Task: estimate the DFT (PBE) result for ordered Sc0.5Al0.5N in R3m, no. 160 (remark: doubtful).
Answer: direction-averaged hole mass mh (harmonic mean) 2.298 m0

Q: What does r2SCAN meta-GGA give for CaZn2As2 in P-3m1, no. 164 (under 6 GPa)?
A: The direction-averaged hole mass mh (harmonic mean) is 0.187 m0.

Q: What does DFT-LDA give for cubic ceric oxide (+2.25% biaxial strain parallel to (001))?
A: The direction-averaged hole mass mh (harmonic mean) is 1.440 m0.

Task: estimate the r2SCAN meta-GGA result for TiSiC2 in R3m, no. 160.
Answer: direction-averaged hole mass mh (harmonic mean) 1.367 m0

Q: What does DFT (PBEsol) give for CaHgZnTe3 in P3m1, no. 156?
A: The direction-averaged hole mass mh (harmonic mean) is 0.279 m0.

Task: estimate the PW91 result for ordered Sc0.5Ga0.25Al0.25N in R3m, no. 160.
Answer: direction-averaged hole mass mh (harmonic mean) 0.671 m0

Q: What does DFT (PBEsol) give for BeCdSSe in P3m1, no. 156 (-1.5% biaxial strain parallel to (0001))?
A: The direction-averaged hole mass mh (harmonic mean) is 0.325 m0, the G_VRH is 27.01 GPa, the E_Hill is 71.51 GPa, the C11 is 92.14 GPa and the C12 is 46.64 GPa.

Q: What does rSCAN give for ordered Sc0.5In0.5N in P-4m2, no. 115 (+1% biaxial strain parallel to (001))?
A: The direction-averaged hole mass mh (harmonic mean) is 1.180 m0, the energy difference ΔE with respect to the unstrained lattice is 0.949 meV/atom and the avg. in-plane stress (+ = tension) is 1.244 GPa.

Task: estimate the DFT (PBEsol) result for rock-salt sodium bromide.
Answer: direction-averaged hole mass mh (harmonic mean) 0.958 m0

Task: estimate the DFT (PBEsol) result for NaBiSe2 in R-3m, no. 166 (at the lattice parameters of NaInSe2).
Answer: direction-averaged hole mass mh (harmonic mean) 0.900 m0

Q: What does DFT-LDA give for hexagonal La2O3 in P-3m1 (-3.6% uniaxial strain along [0001], other dimensions held) (remark: doubtful)?
A: The direction-averaged hole mass mh (harmonic mean) is 1.666 m0.

Q: What does r2SCAN meta-GGA give for zinc-blende magnesium telluride?
A: The direction-averaged hole mass mh (harmonic mean) is 0.461 m0.

Q: What does DFT (PBEsol) give for In2GaP2As in I-4m2, no. 119?
A: The direction-averaged hole mass mh (harmonic mean) is 0.081 m0.

Q: What does DFT (PBEsol) give for Ca3PbTe4 in Pm-3m?
A: The direction-averaged hole mass mh (harmonic mean) is 0.139 m0, the G_VRH is 23.95 GPa, the E_Hill is 60.17 GPa, the ω_max(Γ) of the simulation cell is 161.1 cm⁻¹, the ν_VRH is 0.256 and the isotropic aggregate VP is 3.669 km s⁻¹.

Q: What does DFT-LDA give for Li8PbO6 in R-3 (remark: doubtful)?
A: The direction-averaged hole mass mh (harmonic mean) is 1.473 m0.

Task: estimate the r2SCAN meta-GGA result for rhombohedral barium metatitanate (uniaxially strained by +1.5% along [0001]) (remark: doubtful).
Answer: direction-averaged hole mass mh (harmonic mean) 1.235 m0

Q: What does GLLB-SC give for scheelite-type CaMoO4 in I41/a (remark: doubtful)?
A: The direction-averaged hole mass mh (harmonic mean) is 2.375 m0.

Task: estimate the DFT (PBEsol) result for half-Heusler ScNiSb in F-43m, no. 216 (under 7.5 GPa) (remark: doubtful: the gap is so narrow that the bands may be inverted).
Answer: direction-averaged hole mass mh (harmonic mean) 0.374 m0

Task: estimate the r2SCAN meta-GGA result for AlBP2 in P-4m2, no. 115 (under 5 GPa).
Answer: direction-averaged hole mass mh (harmonic mean) 0.318 m0

Q: What does PW91 give for wurtzite CdS in P63mc?
A: The direction-averaged hole mass mh (harmonic mean) is 0.341 m0.
Experiment gives it a hole mass of 0.81 m_e (300 K).

Task: estimate the DFT (PBEsol) result for 2H-zinc monosulfide (-1% biaxial strain parallel to (11-20)).
Answer: direction-averaged hole mass mh (harmonic mean) 0.432 m0, G_VRH 33.58 GPa, E_Hill 88.84 GPa, energy difference ΔE with respect to the unstrained lattice 2.155 meV/atom and avg. in-plane stress (+ = tension) -1.404 GPa
Measurements on unstrained ZnS (P63mc) find a hole mass of 1.4 m_e (along c, top), a shear modulus of 33.3 GPa (single crystal) and a Young's modulus of 87.3 GPa (single crystal).

Q: What does rSCAN give for HfPtSi in F-43m, no. 216?
A: The direction-averaged hole mass mh (harmonic mean) is 0.403 m0, the G_VRH is 74.16 GPa, the E_Hill is 195.1 GPa, the C11 is 249.6 GPa and the C12 is 139.3 GPa.

Task: estimate the r2SCAN meta-GGA result for diamond (carbon) (-0.8% biaxial strain parallel to (001)).
Answer: direction-averaged hole mass mh (harmonic mean) 0.317 m0, energy difference ΔE with respect to the unstrained lattice 3.170 meV/atom and avg. in-plane stress (+ = tension) -9.936 GPa
Experiment gives unstrained C (diamond, Fd-3m) a hole mass of 1.1 m_e (300 K).

Q: What does DFT (PBE) give for TiSiO4 in I-4m2 (remark: doubtful: the cell's symmetry or starting geometry may have kept it from a lower structure)?
A: The direction-averaged hole mass mh (harmonic mean) is 1.623 m0, the G_VRH is 25.17 GPa and the E_Hill is 70.15 GPa.

Task: estimate the DFT (PBEsol) result for CdPbS2 in P-4m2.
Answer: direction-averaged hole mass mh (harmonic mean) 0.779 m0

Q: What does r2SCAN meta-GGA give for ordered Ge0.5Si0.5O2 in I-4, no. 82 (remark: doubtful)?
A: The direction-averaged hole mass mh (harmonic mean) is 4.984 m0.

Q: What does mBJ give for ZnGeN2 (zinc germanium dinitride) in R-3m, no. 166 (+1.2% biaxial strain parallel to (0001))?
A: The direction-averaged hole mass mh (harmonic mean) is 0.723 m0.

Q: What does r2SCAN meta-GGA give for beta-cristobalite silicon(IV) oxide in I-42d, no. 122 (under 8 GPa) (remark: doubtful)?
A: The direction-averaged hole mass mh (harmonic mean) is 4.875 m0.

Q: What does MS2 give for cubic trilithium antimonide (-0.8% biaxial strain parallel to (001))?
A: The direction-averaged hole mass mh (harmonic mean) is 0.294 m0, the energy difference ΔE with respect to the unstrained lattice is 0.315 meV/atom and the avg. in-plane stress (+ = tension) is -0.361 GPa.

Q: What does DFT (PBE) give for SrH2 (strontium dihydride) in Fm-3m, no. 225?
A: The direction-averaged hole mass mh (harmonic mean) is 0.355 m0.

Task: estimate the DFT-LDA result for rock-salt barium monotelluride (+2% biaxial strain parallel to (110)).
Answer: direction-averaged hole mass mh (harmonic mean) 0.357 m0, energy difference ΔE with respect to the unstrained lattice 6.131 meV/atom and avg. in-plane stress (+ = tension) 1.204 GPa

Task: estimate the DFT (PBE) result for AlBN2 in P3m1 (-2.25% uniaxial strain along [1-100]).
Answer: direction-averaged hole mass mh (harmonic mean) 0.847 m0, energy difference ΔE with respect to the unstrained lattice 4.959 meV/atom and uniaxial normal stress (compression negative) -8.418 GPa